DFT results

- CaMg$_5$AlIn (space group C2/c, No. 15): r2SCAN volume per atom 23.5 A^3/atom
- Cd$_2$SPo (space group I$\bar{4}$2d, No. 122): PBEsol volume per atom 30.3 A^3/atom
- Ba$_3$Ta$_2$CrO$_9$ (space group P$\bar{3}$m1, No. 164): r2SCAN volume per atom 13.3 A^3/atom
- MgCdSSe (space group P4/mmm, No. 123): r2SCAN volume per atom 20.6 A^3/atom
- Ta$_3$Mo (space group Pmma, No. 51): EAM (force field) volume per atom 17.3 A^3/atom
- Ni$_4$Cu$_3$Zn (space group I4/mmm, No. 139): r2SCAN+rVV10 volume per atom 10.9 A^3/atom
- TaRhZn$_2$ (space group Cmm2, No. 35): r2SCAN+SOC volume per atom 14.8 A^3/atom
- LaNbO4 (space group Cmc21): HSE06 volume per atom 13.6 A^3/atom [observed: LaNbO4 (C2/c): volume = 13.85 Å³/atom (diffraction)]
- HfZr$_2$CN$_2$ (space group I4/mmm, No. 139): PBEsol volume per atom 12.0 A^3/atom
- Sn$_2$PtSe$_4$S$_2$ (space group C2/m, No. 12): HSE06+D3 volume per atom 24.2 A^3/atom
- GaAl$_2$B$_2$As$_5$ (space group R3m, No. 160): r2SCAN volume per atom 19.1 A^3/atom
- Ag$_2$HgSiS$_3$Se (space group Cm, No. 8): r2SCAN volume per atom 23.1 A^3/atom
- wurtzite-derived Zn2SbN3 (space group Cmc21): PET-OMAD-S (machine-learned potential) volume per atom 12.9 A^3/atom
- RbLiGeF$_6$ (space group P312, No. 149): PBEsol volume per atom 15.6 A^3/atom
- ZrVMoGe$_2$ (space group Pmc2$_1$, No. 26): LDA volume per atom 15.5 A^3/atom
- HfTi$_2$Rh$_4$In (space group C2/m, No. 12): r2SCAN volume per atom 15.8 A^3/atom
- Ga$_3$AlSbAs$_3$ (space group Amm2, No. 38): PBEsol volume per atom 24.5 A^3/atom
- Sn$_3$HgMg$_4$S$_6$Te$_2$ (space group I4mm, No. 107): PET-OMat-S (machine-learned potential) volume per atom 25.2 A^3/atom
- Hf$_2$TiPtS$_8$ (space group P2/m, No. 10): rev-vdW-DF2 volume per atom 20.5 A^3/atom
- Mg$_4$Pd$_2$GaAl (space group P$\bar{6}$m2, No. 187): PET-OMAD-S (machine-learned potential) volume per atom 17.7 A^3/atom
- ScMo$_2$Al$_4$ (space group I4/mmm, No. 139): HISS volume per atom 16.2 A^3/atom
- Cs$_2$KRbTe$_6$ (space group Cm, No. 8): HSE06 volume per atom 44.1 A^3/atom
- BaSr$_3$CaZn (space group I4/mmm, No. 139): LDA volume per atom 38.5 A^3/atom
- Pt2CuAl5 (space group Cmmm): MACE-MPA-0 (machine-learned potential) volume per atom 14.9 A^3/atom
- Ba$_2$CoB$_2$O$_6$ (space group C2/m, No. 12): PBEsol (remark: not the ground state) volume per atom 12.2 A^3/atom
- scheelite-type barium tungstate: r2SCAN volume per atom 16.9 A^3/atom
- Cr2SnSi3 (space group C2): PET-OMat-S (machine-learned potential) volume per atom 13.7 A^3/atom
- Pt$_4$Cu$_3$AgBi$_8$ (space group P$\bar{3}$m1, No. 164): PBEsol volume per atom 22.3 A^3/atom
- Hf2Ti2Te5SSe2 (space group P1): r2SCAN+D3(BJ) volume per atom 27.1 A^3/atom
- beryllium oxide (space group P4$_2$/mnm, No. 136): LDA volume per atom 7.0 A^3/atom [observed: volume = 6.97 Å³/atom (diffraction)]
- FrGaS$_2$ (space group C2/c, No. 15): PBEsol volume per atom 31.1 A^3/atom
- Zr$_2$TiSnO$_8$ (space group C222, No. 21): PBEsol volume per atom 13.4 A^3/atom